{"compound": "Ga5AlN4P2", "space_group": "P3m1", "method": "r2SCAN meta-GGA", "remark": "without LO-TO splitting", "maximum zone-center phonon frequency (no LO-TO splitting) [1/cm]": 662}
{"compound": "RbSnAlF6", "space_group": "P1", "method": "AM05", "remark": "doubtful: it includes the strain energy of another functional's geometry", "ΔEf [eV per atom]": -2.89}
{"compound": "Ag2GeTe3", "space_group": "Cmc21", "method": "HSE06 hybrid DFT", "electron effective mass [m_0]": 0.09}
{"compound": "Mg3CdO4", "space_group": "Pmm2", "method": "DFT (PBEsol)", "remark": "without LO-TO splitting", "maximum zone-center phonon frequency (no LO-TO splitting) [1/cm]": 587}
{"compound": "Cd4HgS4Se", "space_group": "R3m", "method": "HSE06 hybrid DFT", "calculated smallest direct gap [eV]": 1.058}
{"compound": "CaLaPdCu", "space_group": "Amm2", "method": "HSE06 hybrid DFT", "calculated energy band gap [eV]": 0.00}
{"compound": "NaLaAuAs", "space_group": "F-43m", "method": "DFT (PBEsol)", "mean atomic volume [A^3/atom]": 23.2}
{"compound": "K3TaSeTe3", "space_group": "R3m", "method": "HSE06 hybrid DFT", "calculated energy band gap [eV]": 2.05}
{"compound": "MnCoNi2Te8", "space_group": "C2/m", "method": "BEEF-vdW", "remark": "not the ground state", "mean atomic volume [A^3/atom]": 25.0}
{"compound": "ZnNiH3", "space_group": "Pm-3m", "method": "DFT-LDA", "mean atomic volume [A^3/atom]": 6.8}
{"compound": "KHCl2", "space_group": "I4/mcm", "method": "DFT (PBEsol)", "lowest ω_opt(Γ) (< 0 if imaginary) [1/cm]": 56.83, "one-third of the trace of the high-frequency dielectric tensor": 2.613, "directionally averaged long-wavelength refractive index": 1.616, "birefringence (ne − no)": -0.142}
{"compound": "D1a WNi4", "experimental value": "volume 11.67 Å³/atom (diffraction)", "method": "DFT (PBEsol)", "mean atomic volume [A^3/atom]": 11.3}
{"compound": "HfW3", "space_group": "P4/mmm", "method": "DFT (PBEsol)", "ρ(300 K) [micro-ohm cm]": 7.4}
{"compound": "In5GaSb6", "space_group": "P3m1", "method": "r2SCAN meta-GGA", "remark": "without LO-TO splitting", "maximum zone-center phonon frequency (no LO-TO splitting) [1/cm]": 200}
{"compound": "InAl3As3Bi", "space_group": "P3m1", "method": "LAK", "remark": "doubtful: the gap is so narrow that the bands may be crossed or inverted", "calculated smallest direct gap [eV]": 0.126}
{"compound": "Sn3MgSSe3", "space_group": "R3m", "system": "constrained to the Sn3CdSSe3 lattice", "method": "DFT (PBEsol)", "calculated energy band gap [eV]": 0.00}
{"compound": "KSnAs", "space_group": "P3m1", "method": "HSE06 hybrid DFT", "electron effective mass [m_0]": 0.10}
{"compound": "B4P2AsSb", "space_group": "Pmm2", "method": "PET-OMAD-S (machine-learned potential)", "remark": "without LO-TO splitting", "maximum zone-center phonon frequency (no LO-TO splitting) [1/cm]": 721}
{"compound": "BaAuIn3", "space_group": "I4mm", "method": "HSE06 hybrid DFT", "density of states within about 0.2 eV of the Fermi energy [states/eV per atom]": 0.354}
{"compound": "Na2AgRhCl6", "space_group": "R3", "method": "r2SCAN meta-GGA", "ΔEf [eV per atom]": -1.30}
{"compound": "TiPdNiAu", "space_group": "I-4m2", "method": "SevenNet-0 (machine-learned potential)", "mean atomic volume [A^3/atom]": 14.7}
{"compound": "MgLuZn", "space_group": "P-62m", "method": "rev-vdW-DF2", "density of states within about 0.2 eV of the Fermi energy [states/eV per atom]": 0.656}
{"compound": "Na3TaS2Se2", "space_group": "Fmm2", "method": "r2SCAN+rVV10", "electron effective mass [m_0]": 1.60}
{"compound": "In6NP2As3", "space_group": "P3m1", "system": "-1% (0001) biaxial strain", "method": "N12", "mean atomic volume [A^3/atom]": 24.4}
{"compound": "GdVO4", "space_group": "P4/nbm", "system": "under uniaxial strain of -3% in the [110] direction, other dimensions fixed", "method": "HISS", "magnetic moment [Bohr magnetons per atom]": 1.17}
{"compound": "LaNiZnGa", "space_group": "R3m", "method": "HSE06 hybrid DFT", "mean atomic volume [A^3/atom]": 19.9}
{"compound": "Ba4PbTeSe4", "space_group": "I4/m", "method": "r2SCAN+rVV10", "remark": "doubtful", "harmonic average of the effective mass of holes over crystal directions [m_0]": 0.274}
{"compound": "Au4Al2Sn3BiSb2", "space_group": "I-42m", "system": "on the lattice of Au4In2Sn3BiSb2", "method": "DFT (PBEsol)", "remark": "without LO-TO splitting", "maximum zone-center phonon frequency (no LO-TO splitting) [1/cm]": 188}
{"compound": "MgCd2PbSSe3", "space_group": "Pm", "method": "HSE06 hybrid DFT", "mass density [g/cm^3]": 5.171, "mean nearest-neighbor separation [Å]": 2.583, "cell length a [Å]": 7.232, "unit-cell edge length b [Å]": 4.379, "unit-cell edge length c [Å]": 7.972, "conventional unit cell angle β [°]": 112.7}
{"compound": "MnCo5Ni2", "space_group": "I4/mmm", "method": "AM05", "magnetic moment [Bohr magnetons per atom]": 1.56}
{"compound": "Ca2MgN2", "space_group": "C2/m", "method": "HSE06 hybrid DFT", "calculated energy band gap [eV]": 1.15}
{"compound": "CdPtSn2O6", "space_group": "Cmmm", "system": "pressurized to 1.5 GPa", "method": "rev-vdW-DF2", "mean atomic volume [A^3/atom]": 12.8}